1. HgF2 (space group P42/mnm): PBE+D3(BJ) formation energy -1.39 eV/atom [experiment: HgF2 (Fm-3m): formation enthalpy = -405 kJ/mol, or -1.4 eV/atom (298 K)]
2. PtHfS2Te2, 2D slab, uniaxial strain of +2% in the sheet plane, transverse to the shortest primitive vector: optB86b-vdW density of states within about 0.2 eV of the Fermi level 0.246 states/eV per atom, energy relative to the unstrained cell 1.361 meV/atom, uniaxial stress, positive in tension 0.687 N/m
3. SrLi2GeS4 (space group I-42m), -1.6% equibiaxial strain in (001): PBE+D3 volume 20.8 Å³/atom [experiment: unstrained SrLi2GeS4 (I-42m): volume = 20.73 Å³/atom (293 K, diffraction)]
4. cubic perovskite ZrBaO3, +1.6% equibiaxial strain in (110): LDA lowest optical phonon at the zone centre (negative if imaginary) 79.42 cm⁻¹, mean electronic relative permittivity 4.925 [experiment: unstrained ZrBaO3 (Pm-3m): electronic permittivity = 4]
5. ordered Ge0.25Si0.75O2 (space group C2): SCAN hole mass (harmonic mean over directions) 2.467 m_e
6. SnO2 (space group C2): PBE volume 27.8 Å³/atom [experiment: SnO2 (P42/mnm): volume = 11.92 Å³/atom (diffraction)]
7. rhombohedral Bi2Se3 (space group R-3m): GW (G₀W₀@PBE) calculated band gap 0.41 eV [experiment: band gap = 0.35 eV (rhombohedral alpha)]
8. In2NCl, 2D slab: PBE electron affinity 4.66 eV
9. BiCrSrBaSe6 (space group F-43m): PBE density 5.472 g/cm³, mean distance to the nearest neighbour 2.749 Å, lattice constant a 10.52 Å, mean distance from the Se site to its first shell of neighbours 2.463 Å
10. Al5ScN6 (space group C2/m), uniaxial strain ∥ [010]: +2%, transverse dimensions constant: PBEsol electron effective mass 0.48 m_e
11. Ga2InScO6 (space group R3), +0.8% equibiaxial strain in (0001): HSE06 calculated band gap 4.06 eV
12. ordered Ga0.5Al0.5N (space group R3m): PBE volume 11.3 Å³/atom
13. WSnO5 (space group I4mm): vdW-DF-cx (remark: without LO-TO splitting) highest zone-center phonon 1018 cm-1
14. Ca3SO6 (space group P21/m), at the lattice parameters of Pb3SO6: rev-vdW-DF2 mean distance to the nearest neighbour 1.833 Å, mean distance from the Ca site to its first shell of neighbours 2.213 Å
15. Al3Ir (space group R-3m): PBEsol formation energy -0.34 eV/atom
16. Al2PAs (space group P3m1), -1% uniaxial strain along [0001]: PBEsol static dielectric constant 11.1